With r²SCAN, we obtain for La2Al7 in C2/m a magnetic moment of 0.00 μB per atom. With strained cells' levels (r2SCAN, without spin-orbit coupling), we obtain for MgCdSi2As4 in I-4 a holes' deformation potential of 1.5 eV. With HSE06, we obtain for Ca2PO3N in Pnma a computed band gap of 5.48 eV. Calculations on NaCaIn4 in P-6m2 with r²SCAN yield a magnetic moment of 0.00 μB per atom. With Eliashberg theory (on r2SCAN's linear response, with PBEsol's spin-orbit correction), we obtain for HfTi4N4 in I4/m a Sommerfeld coefficient γ in r2SCAN, with any correction for spin-orbit coupling of 15.84 mJ/(mol K²), a superconducting temperature by anisotropic Eliashberg theory in r2SCAN, with any correction for spin-orbit coupling of 8.2 K, an electron-phonon coupling λ of 0.66, a superconducting temperature by isotropic Eliashberg theory in r2SCAN, with any correction for spin-orbit coupling of 7.4 K, a spread of the superconducting gap over the Fermi surface in r2SCAN, with any correction for spin-orbit coupling of 60 % and a London penetration depth without defects in r2SCAN, with any correction for spin-orbit coupling of 62 nm. Calculations on Ca5Au2 in C2/c with r²SCAN yield a bulk modulus of 31 GPa. With Boltzmann equation in PET-MAD, on a structure that the potential relaxed and DFT didn't, we obtain for Ga4SnSb2Te in I-42m (temperature: 300) a share of the lattice thermal conductivity that is tunnelling between modes at 300 K by the Boltzmann equation in a learned potential of 0.83 %, a share of the heat-carrying phonons' scattering that is by four-phonon collisions at 300 K by the Boltzmann equation in a learned potential of 10.4 %, a free path beyond which half of the heat is carried at 300 K by the Boltzmann equation in a learned potential of 149.0 nm, a lattice thermal conductivity along a at 300 K by the Boltzmann equation in a learned potential of 14.55 W/(m K), a lattice thermal conductivity along b at 300 K by the Boltzmann equation in a learned potential of 14.55 W/(m K) and a lattice thermal conductivity along c at 300 K by the Boltzmann equation in a learned potential of 13.30 W/(m K). Calculations on the (021) surface of KSrBP2O8 in Cc with r²SCAN (remark: perhaps lowered by a distortion) yield a surface energy of 0.72 J/m². With r²SCAN, we obtain for VMo5B4 in P4/m a density of 8.61 g/cm³, an energy above competing phases of 13 meV/atom, a cohesive energy of 6.27 eV/atom and a states at Fermi level of 0.44 per eV per atom. With r²SCAN, we obtain for Hf2CBi in P63/mmc (remark: with spin-orbit coupling) an energy above competing phases of 33 meV/atom. Calculations on Ca5Ge3F in I4/mcm with r²SCAN yield a magnetic moment of 0.10 μB per atom. With r²SCAN, we obtain for ScNiGe in Pnma a formation energy of -0.85 eV per atom. Calculations on K2ZnSi2O6 in C222_1 with r²SCAN yield a volume of 14.2 Å³ per atom. When it is measured, the volume is 14.29 Å³/atom (293 K, diffraction). Calculations on Hg2SiF5 in P2_1/m with r2SCAN+rVV10 yield a magnetic moment of 0.00 μB per atom. With r²SCAN, we obtain for Zr3TlN in Cmcm a density of 8.75 g/cm³, an energy above competing phases of -51 meV/atom, a cohesive energy of 5.76 eV/atom and a states at Fermi level of 0.47 per eV per atom. Calculations on CuV2O6 in P-1 (start: r²SCAN) with spin-polarised G₀W₀@r2SCAN (with r2SCAN+U's spin-orbit coupling added) yield a band gap by G0W0 from r2SCAN with spin-orbit coupling of 2.61 eV, a splitting of the conduction edge between the spins by G0W0 from r2SCAN with spin-orbit coupling of 1.04 eV and a margin from the conduction edge up to the lowest empty d level by G0W0 from r2SCAN with spin-orbit coupling of 0.00 eV.